SevenNet-l3i5 (machine-learned potential) run on B6AlSb7 [R3, no. 146] finished: mean atomic volume = 20.0 Å³/atom
r2SCAN run on hexagonal close-packed Ta finished: mean atomic volume = 18.5 Å³/atom [experiment: Ta (P-421m): volume = 18.34 Å³/atom (diffraction)]
PBE run on Ru2CoNiSi8 [P2/m] finished: mean atomic volume = 14.1 Å³/atom
PBEsol run on δ2-MoN, uniaxially strained by -0.75% along [1-100] finished: mean atomic volume = 9.7 Å³/atom [experiment: unstrained MoN (P63mc): volume = 10.01 Å³/atom (diffraction)]
PBE run on Fe2GaO4 [Imma, no. 74], under biaxial strain of +1.2% in the (001) plane finished: mean atomic volume = 10.8 Å³/atom
PET-OMat-S (machine-learned potential) run on HfTiZr2S8 [C222] finished: mean atomic volume = 23.4 Å³/atom
PBE+U run on Na2CrMnO4 [C2/c, no. 15] finished: mean atomic volume = 10.8 Å³/atom
PBEsol run on La2FeAlO6 [I4/m, no. 87] finished: mean atomic volume = 10.8 Å³/atom
CHGNet 0.3.0 (machine-learned potential) run on CaCuO2 [P4/mmm] finished: mean atomic volume = 12.0 Å³/atom
PBE run on GeP2Se4 [I-4m2, no. 119] finished: mean atomic volume = 21.6 Å³/atom
PBE run on BaSrTi2O6 [Amm2, no. 38] finished: mean atomic volume = 12.8 Å³/atom
PBEsol run on Ti4CN3 [Cmmm, no. 65] finished: mean atomic volume = 9.4 Å³/atom